Computed values

ruthenium cobalt nickel silicide Ru2CoNiSi8 (R3m), P = 12 GPa
functional: GGA-PBE
lattice constant a: 3.745 Å
lattice constant c: 39.21 Å
density: 5.697 g/cm³
mean distance to the nearest neighbour: 2.317 Å
shortest distance from Ru to its first shell of neighbours: 2.356 Å
longest distance from Ru to its first shell of neighbours: 2.460 Å

Pt-Al compound Pt3Al (P4/mbm)
functional: GGA-PBEsol
lattice constant a: 5.452 Å
lattice constant c: 7.831 Å
density: 17.47 g/cm³
mean distance to the nearest neighbour: 2.608 Å
shortest distance from Pt to another atom: 2.547 Å
experiment: a = 5.465, c = 7.804 Å (GaPt3 type, powder XRD with LaB6 standard); Pt3Al (phase not stated): density 17.453 g/cm³ (X-ray)

copper magnesium tin sulfide (Cu2MgSnS4) (I-4), +3% biaxial strain parallel to (001)
functional: GGA-PBE
lattice constant a: 5.675 Å
lattice constant c: 10.72 Å
density: 3.832 g/cm³
mean distance to the nearest neighbour: 2.375 Å
shortest distance from Mg to its first shell of neighbours: 2.478 Å
longest distance from Mg to its first shell of neighbours: 2.478 Å

ordered Sc0.25In0.75N (P3m1)
functional: GGA-PBEsol
lattice constant a: 3.529 Å
lattice constant c: 11.18 Å
density: 6.138 g/cm³
mean distance to the nearest neighbour: 2.127 Å
shortest distance from N to its first shell of neighbours: 2.083 Å
longest distance from N to its first shell of neighbours: 2.169 Å

titanium molybdenum nitride Ti4MoN5 (R-3m), +3% axial strain in the [0001] direction
functional: GGA-PBEsol
lattice constant a: 2.943 Å
lattice constant c: 38.06 Å
density: 6.238 g/cm³
mean distance to the nearest neighbour: 2.109 Å
shortest distance from N to its first shell of neighbours: 2.087 Å
longest distance from N to its first shell of neighbours: 2.180 Å

titanium rhenium silicide TiReSi (P-62m), +2% axial strain in the [0001] direction
functional: GGA-PBE
lattice constant a: 6.778 Å
lattice constant c: 3.308 Å
density: 9.922 g/cm³
mean distance to the nearest neighbour: 2.522 Å
shortest distance from Ti to its first shell of neighbours: 2.643 Å
longest distance from Ti to its first shell of neighbours: 2.921 Å
experiment: unstrained TiReSi (P-62m): a = 6.787, c = 3.223 Å

ordered Ge0.5Si0.5O2 (C2221), +2% biaxial strain parallel to (001)
functional: GGA-PBEsol
lattice constant a: 7.202 Å
lattice constant b: 7.210 Å
lattice constant c: 6.988 Å
density: 3.015 g/cm³
mean distance to the nearest neighbour: 1.648 Å
shortest distance from Ge to its first shell of neighbours: 1.742 Å

InGaAlSb3 (P3m1)
functional: GGA-PBE
lattice constant a: 4.499 Å
lattice constant c: 11.03 Å
density: 4.953 g/cm³
mean distance to the nearest neighbour: 2.722 Å